Simulation summary

## tetragonal WO₃ [#129], +1.5% isotropic strain within the (001) plane
LDA results
calculated lowest direct bandgap: 0.497 eV
experimental value: unstrained WO3 (P21/c): smallest direct gap = 3.5 eV (direct optical gap, photoelectrochemical)

## Y₂CaSe₄ [#227]
PBEsol results
lowest zone-center optical phonon frequency (negative if imaginary): 41.95 1/cm

## rutile GeO₂ [#136], -1% uniaxial strain parallel to [001]
rigid-ion Morse (force field) results
mean atomic volume: 9.4 Å3/atom
experimental value: unstrained GeO2 (P42/mnm): volume = 9.26 Å³/atom (diffraction)

## SrV₂Sb₂O₇ [#155]
PBE+U results
net magnetic moment μ: 0.00 μ_B/atom